| crystal | symmetry | system | measured | functional | remark | result |
|---|---|---|---|---|---|---|
| Ca3AgGa2 | P4/mmm | - | - | HSEsol | - | theoretical band gap 0.00 eV |
| ScMoN₃ | Pmc2₁, No. 26 | - | - | PBEsol | - | directionally averaged hole effective mass (harmonic mean) 0.967 m0; Hill shear modulus 65.72 GPa; VRH-averaged elastic modulus E 174.8 GPa; Poisson's ratio (Hill) 0.330; longitudinal sound velocity vl (polycrystalline) 7.044 km s⁻¹ |
| SrW2Si2C | P4/mmm | - | - | PBEsol | - | density of states within about 0.2 eV of the Fermi energy 0.440 states/eV per atom; Hill shear modulus 112.2 GPa; VRH-averaged elastic modulus E 274.9 GPa; C11 417.4 GPa; C12 87.37 GPa; C13 73.89 GPa |
| Re₄S₃Se₅ | P3m1, No. 156 | - | - | rev-vdW-DF2 | doubtful: it relaxed to a cell whose proportions differ from the given one's by over 8% | V/N 18.8 Å^3/atom |
| Ba2ZrPdO6 | Fm-3m | - | - | PBEsol | - | theoretical band gap 1.16 eV |
| InSc₃Ag₂ | P4/mmm, No. 123 | - | - | OFR2 | - | density of states within about 0.2 eV of the Fermi energy 0.764 states/eV per atom |
| Sc2TiPd3 | Cmmm | - | - | r2SCAN | - | ΔHf -0.77 eV/atom |
| Cd₃Zn₂STe₄ | R3m, No. 160 | - | - | PET-OMAD-S+D3(BJ) (machine-learned potential) | - | C44 13.15 GPa; Poisson's ratio (Hill) 0.360; longitudinal sound velocity vl (polycrystalline) 3.501 km s⁻¹; shear sound speed (polycrystalline) 1.637 km s⁻¹; θD from the mean sound velocity 179.4 K |
| Be₃HgZn₂Te₆ | P3m1, No. 156 | - | - | PET-OMat-S+D3(BJ) (machine-learned potential) | - | V/N 25.9 Å^3/atom |
| In₂Al₅As₆P | R3m, No. 160 | - | - | LDA | - | electron effective mass m* 0.09 m0 |
| zinc-blende AlAs | F-43m | -1.5% uniaxial strain along [110] | unstrained AlAs (zinc blende, F-43m): highest zone-centre phonon 363 cm⁻¹ (Raman) | PBEsol | without LO-TO splitting | top zone-centre optical mode 357 cm-1 |
| CrPdNi₄ | F-43m, No. 216 | lattice parameters set to WPdNi₄ values | - | r2SCAN | - | lowest optical-branch frequency at the BZ center (negative for an imaginary mode) 36.62 cm-1 |
| AlB₂N₂P | I-4m2, No. 119 | uniaxially strained by -1.5% along [110] | - | sX-LDA | - | theoretical band gap 1.65 eV |
| BaSrCuAs2 | Cmc21 | - | - | LDA | - | density of states within about 0.2 eV of the Fermi energy 0.601 states/eV per atom |
| CsAuS | Cmcm | - | - | HSE06 | - | theoretical band gap 2.69 eV |
| Hf2GaSb3 | P-4m2 | at 6 GPa | - | HSE06 | - | V/N 20.9 Å^3/atom |